DFT results

Compound, Symmetry, System, Theory, Remark, Result, experiment
Au3RbSi, "R3m, #160", +1% equibiaxial strain in (11-20), LDA, -, volume 22 Å³ per atom, -
L10 IrV, -, -0.5% equibiaxial strain in (100), MACE-MPA-0 (machine-learned potential), -, volume 14 Å³ per atom, unstrained IrV (P4/mmm): volume = 14.00 Å³/atom (diffraction)
ordered Ga0.8Al0.2P, "I-4m2, #119", -, PET-OMAD-S (machine-learned potential), -, lowest optical phonon at the zone centre (negative if imaginary) 72.30 cm⁻¹; mean lattice thermal conductivity at 300 K 42.48 W/(m K); lattice thermal conductivity across the c axis at 300 K 48.52 W/(m K); mean lattice thermal conductivity at 300 K with a single isotope of each element 43.87 W/(m K), -
ScCsGeBr6, "P312, #149", pressure: 1 GPa, SevenNet-0 (machine-learned potential), -, volume 38 Å³ per atom, -
Ta2Mo2C3, "C2/m, #12", -, PBEsol, without LO-TO splitting, highest zone-center phonon frequency 717 cm⁻¹, -
IrKO2, "P63/mmc, #194", -, r2SCAN, -, density 8.414 g/cm³; lattice constant a 3.285 Å; lattice constant c 11.12 Å, -
BAl2PAs2, Immm, -, HSE06, -, calculated band gap 0.0 eV, -
Cs2MgCl4, I4/mmm, -, DD-PBE0+SOC, -, calculated band gap 8.1 eV, -
Ti2N2S, "I4/mmm, #139", -, PET-OMAD-S (machine-learned potential), -, bulk modulus 139 GPa, -
PbHgS2, "P-4m2, #115", pressure: 2 GPa, AM05, -, calculated smallest direct gap 1.010 eV, -
KRhTeSe, R3m, -, r2SCAN, -, calculated band gap 1.0 eV, -
CdSnSSe, R-3m, on the lattice of PbSnSSe, LDA, -, calculated smallest direct gap 0.444 eV, -